| formula | symmetry | case | method | remark | magnetization M [μ_B/atom] | measured |
|---|---|---|---|---|---|---|
| rhombohedral PbFe2ZrO6 | R3 | - | GGA-PBEsol | - | 0.00 | - |
| hexagonal LuCo4B | P6/mmm | on the lattice of YCo4B | DFT-LDA | - | 0.54 | unstrained LuCo4B (P6/mmm): saturation moment per atom 0.357 μB |
| L10 CoPt | - | spins ferromagnetic | rSCAN | - | 1.27 | CoPt (P4/mmm): net moment 1.2 μB/atom |
| cubic ordered K0.5Rb0.5MnF3 | Fm-3m | +1.5% biaxial strain in the (001) plane | GGA-PBEsol | - | 0.00 | - |
| hexagonal Mn3Fe3SnGe | P-6m2 | at 10 GPa | GGA-PBE | - | 1.28 | - |
| hexagonal Ni3Pd | P-6m2 | - | PW91 | - | 0.59 | Ni0.75Pd0.25 (alloy, Fm-3m): saturation moment per atom 0.59 μB |
| monoclinic Nb2TiCrN4 | P2/m | on the lattice of Hf2TiCrN4 | HSEsol | - | 0.00 | - |
| tetragonal Co4AgCu3 | I4/mmm | +1.6% uniaxial strain along [001] | revPBE | - | 0.87 | - |
| rhombohedral NaCr11O17 | R3m | - | PBE+U | - | 1.14 | - |
| MgCr4O8 | F-43m | spins ferromagnetic | LAK | - | 0.77 | - |
| monoclinic BiVSe4 | P2/m | - | r2SCAN+rVV10 | - | 0.12 | - |
| trigonal CoZnOS | P3m1 | - | PBE+U | - | 0.75 | - |
| tetragonal PbRu2ZrO6 | P4/mmm | - | GGA-PBEsol | - | 0.10 | - |
| Dy2O2Te | I4/mmm | on the lattice of Ce2O2Te | GGA-PBE | - | 1.97 | - |
| tetragonal RuFeAl2 | P4/mmm | at 6 GPa | r2SCAN meta-GGA | doubtful | 0.44 | - |
| rhombohedral Li2NiMn3O8 | R-3m | - | LDA+U | not the ground state | 0.79 | LiNi0.5Mn1.5O4 (cation-ordered cubic spinel, P4332): saturation moment per atom 0.4571 μB (powder, 2 K, VSM magnetization isotherm) |